Computed values

| compound | symmetry | theory | result | measured |
|---|---|---|---|---|
| K2Au2ZrTe4 | C2 | r²SCAN+rVV10 | net moment 0.00 μB/atom | - |
| BaTeO3 | P21/m | r²SCAN+rVV10 | volume 18.3 Å³/atom | volume = 18.76 Å³/atom (diffraction) |
| LiZnGa9TeO18 | P3 | hybrid DFT (HSE06) | calculated band gap 3.71 eV | - |
| ZrO2: monoclinic ZrO2 with 1 Cl, 1 Nb and 1 O added, and 1 Zr removed, structure 759681 | - | PBEsol | energy from the start -0.05 eV | - |